DFT results

We ran r2SCAN on ordered Mg₀.₂Zn₀.₈S₀.₈Se₀.₂ (space group Imm2, No. 44) and found that its average volume per atom is 20.7 A^3/atom.
We ran PBEsol on In₂GaP₃ (space group Immm, No. 71) and found that its average volume per atom is 19.1 A^3/atom.
When LaRhSiP (space group P4/nmm, No. 129) is calculated with LDA, the average volume per atom is 19.0 A^3/atom.
When RbV₂S₂O (space group P4/mmm, No. 123) is calculated with LDA, the average volume per atom is 17.1 A^3/atom.
We ran PBEsol on GeSe (space group P63/mmc) (-2.4% biaxial strain in the (10-10) plane) and found that its average volume per atom is 21.2 A^3/atom. When unstrained GeSe (Pnma) is measured, the volume is 22.91 Å³/atom (diffraction).
We ran optB88-vdW on Mg₄Hg₂STe₅ (space group P3m1, No. 156) and found that its average volume per atom is 26.3 A^3/atom.
We ran PBEsol on V₃Nb₃Ge₂Si (space group P6̄2m, No. 189) (NSP calculation) and found that its average volume per atom is 14.8 A^3/atom.
When 87R-carborundum (uniaxially strained by +0.75% along [11̄00]) is calculated with r2SCAN, the average volume per atom is 10.4 A^3/atom. When unstrained SiC (R3m) is measured, the volume is 10.36 Å³/atom (diffraction).
We ran r²SCAN+D3(BJ) on Zn₄Se₃ (space group R3̄m, No. 166) and found that its average volume per atom is 18.9 A^3/atom.
We ran HISS on Ti₅Mo₄Ir (space group P4/mmm, No. 123) and found that its average volume per atom is 15.3 A^3/atom.
When PuCoC₂ (space group Amm2, No. 38) is calculated with CHGNet 0.3.0 (machine-learned potential), the average volume per atom is 12.2 A^3/atom.
When YSc₂Ga₃N₆ (space group Cm, No. 8) is calculated with PET-MAD-S 1.6 (machine-learned potential), the average volume per atom is 11.2 A^3/atom.
We ran MACE-MPA-0 (machine-learned potential) on In₂CuCrS₄ (space group Amm2, No. 38) and found that its average volume per atom is 23.3 A^3/atom.
When Ta₄Os₂NiPdSn₄ (space group I4̄, No. 82) is calculated with PBEsol, the average volume per atom is 19.1 A^3/atom.
When Ga₇As₆Sb (space group R3m, No. 160) is calculated with r2SCAN, the average volume per atom is 23.6 A^3/atom.
We ran PET-OMat-S (machine-learned potential) on SrCaNI (space group P3̄m1, No. 164) and found that its average volume per atom is 25.2 A^3/atom.
We ran rVV10 on scheelite-type SrMoO4 (space group I41/a) and found that its average volume per atom is 14.8 A^3/atom. Experiment gives it a volume of 14.64 Å³/atom (298 K, diffraction).
We ran PBEsol on ScRhNiSn (space group F4̄3m, No. 216) and found that its average volume per atom is 15.6 A^3/atom.
We ran PBEsol on RuIr₂Co (space group Pmmm, No. 47) (spin-parallel state) and found that its average volume per atom is 13.0 A^3/atom.
We ran PET-MAD-S 1.6 (machine-learned potential) on B1 cadmium monosulfide and found that its average volume per atom is 20.2 A^3/atom. Experiment gives CdS (F-43m) a volume of 24.81 Å³/atom (diffraction).
When SnPb₃SSe₃ (space group I4mm, No. 107) is calculated with PBEsol, the average volume per atom is 27.2 A^3/atom.
We ran r2SCAN on MnCoZrSi₂ (space group I4̄m2, No. 119) (remark: doubtful) and found that its average volume per atom is 14.4 A^3/atom.
When H4MnBi3NS6 (space group R3) is calculated with HSE06, the average volume per atom is 20.4 A^3/atom.
When Cu2MnGaSe4 (space group I-42m) is calculated with MACE-MPA-0 (machine-learned potential), the average volume per atom is 22.7 A^3/atom.
When TiPtNi₂Al₄ (space group R3m, No. 160) is calculated with EAM (force field), the average volume per atom is 14.8 A^3/atom.
We ran r²SCAN+D3(BJ) on GeSiC (space group Ima2) (at 3 GPa) and found that its average volume per atom is 13.1 A^3/atom.
We ran r²SCAN+rVV10 on Cu₂In₂SnSb (space group R3m, No. 160) and found that its average volume per atom is 21.4 A^3/atom.
When NbCo₆Mo (space group P4/mmm, No. 123) is calculated with r2SCAN (remark: doubtful), the average volume per atom is 11.8 A^3/atom.
We ran rev-vdW-DF2 on ordered TiCl₁.₅Br₁.₅ (space group Amm2, No. 38) and found that its average volume per atom is 25.8 A^3/atom.
We ran PBEsol on Ni₈In (space group I4/mmm, No. 139) (FM state) and found that its average volume per atom is 11.3 A^3/atom.
When Nb5RuGe2 (space group P-4m2) is calculated with MACE-MPA-0 (machine-learned potential), the average volume per atom is 16.5 A^3/atom.
We ran rVV10 on indium(II) selenide (space group C2/m, No. 12) (remark: doubtful: it relaxed to a cell whose proportions differ from the given one's by over 8%) and found that its average volume per atom is 28.0 A^3/atom.